compound  symmetry  system  method  result  observed
RbSrLaMoO6  F-43m  -  DFT-LDA  formation enthalpy -2.82 eV/atom  -
GaAl2N3  P-3m1, trigonal  +1.2% biaxial strain in the (10-10) plane  HSE06@PBE  calculated band gap 3.86 eV  GaAl2N3 (alloy, P63mc): band gap 4.87 eV (film, optical transmittance and reflectance)